Computed values

According to r2SCAN+rVV10, AcIClF (R3m) has a mean atomic volume of 29 Å³/atom. According to DFT-r2SCAN, W2Cr3Fe (R-3m, rhombohedral) has a relative change in magnetic moment per unit volumetric strain, (dM/M)/(dV/V) of 1.49 and a hydrostatic bulk modulus of 274 GPa. At the DFT-r2SCAN level, the 193Ir Mössbauer parameters of TaIr3In2 (P4/mmm, tetragonal) shows an average isomer shift relative to Ir metal of -0.31 mm/s. According to DFT-r2SCAN, CrRh3Ga2 (Cmmm, orthorhombic) has an occupation n_4p per Ga atom of 2.1 and a Ga 4p-band center vs. E_F (occupied states) of -4.37 eV. According to r2SCAN+rVV10 shifted to the HSE06 gap, MgRu2O8 (P1, triclinic) has a principal index of refraction at λ = 589 nm with vibration direction 37° from c of 1.92, a principal index of refraction at λ = 589 nm with vibration direction 57° from c of 2.21 and an index of refraction at 589 nm along a principal axis tilted 30° from b of 2.37. At the DFT-r2SCAN level, ScCoGe2 (Pbam, orthorhombic) shows a mean atomic volume of 15 Å³/atom. When it is measured, the volume is 15.38 Å³/atom (diffraction). According to r2SCAN+rVV10, Li2ScNpTe4 (P2/m, monoclinic) has a mean atomic volume of 28 Å³/atom. At the r2SCAN+rVV10 level, the 121Sb Mössbauer parameters of La4Sb3Te (P2/c, monoclinic) shows an average isomer shift relative to InSb of 1.13 mm/s. At the r2SCAN+rVV10 shifted to the HSE06 gap level, Fr2PoO3 (P-3) shows a n(E ⊥ c) at 589 nm of 1.92 and a refractive index at 589 nm for light polarized along c of 1.84. At the r2SCAN + spin-orbit coupling level, Ba2TiGe2O8 (P4bm, tetragonal) shows a magnitude of the valence-band spin splitting of 2 meV and a spin splitting of the conduction band of 0.00 meV. According to DFT-r2SCAN, Sr3PtAl3Ge2 (P-62m) has a wavelength of the dip in reflectivity of 420 nm and a reflectance R(λ_dip) of 43 %. At the DFT-r2SCAN level, NaEuGeO4 (Pnma) shows a bulk-to-shear modulus ratio of 2.17, a longitudinal sound velocity v_L of 5.26 km/s, a v_t of 2.81 km/s, an average elastic wave velocity v_m of 3.14 km/s, a Debye temp. of 385 K and a minimum lattice thermal conductivity κ_min of 1.0 W m⁻¹ K⁻¹. According to r2SCAN+rVV10, Rb3LiPu2Se6 (C2/m, monoclinic) has a mean atoms-in-molecules (AIM) charge on Rb of 0.79 e, a mean atoms-in-molecules (AIM) charge on Li of 0.91 e, a mean atoms-in-molecules (AIM) charge on Pu of 1.84 e and a mean atoms-in-molecules (AIM) charge on Se of -1.16 e. At the DFT-r2SCAN level, Ba4PdTaO8 (Cmmm, orthorhombic) shows an occupation n_2p per O atom of 5.1 and a band center ε_2p − E_VBM of occupied O states of -2.86 eV. At the DFT-r2SCAN level, ErNi2Al3 (P6/mmm, hexagonal) shows a plasma energy ħω_p of 4.07 eV, an rms electron group velocity at E_F of 5.22 ×10⁵ m/s, a resistivity–mean free path product (ρλ) of 17.3 ×10⁻¹⁶ Ω m², a minimum plasma frequency of 3.64 eV, a Drude plasma energy (maximum over directions) of 4.83 eV and a figure of merit ρλ along the optimal transport axis of 13.8 ×10⁻¹⁶ Ω m². At the DFT-r2SCAN level, TiPt6Zn5 (C2/m, monoclinic) shows a modulus of rigidity of 75.5 GPa, a Young's modulus of 201 GPa, a Poisson's ratio of 0.33, a calculated density of 14.9 g/cc, a hydrostatic bulk modulus of 201 GPa and a universal elastic anisotropy (A_U) of 0.46.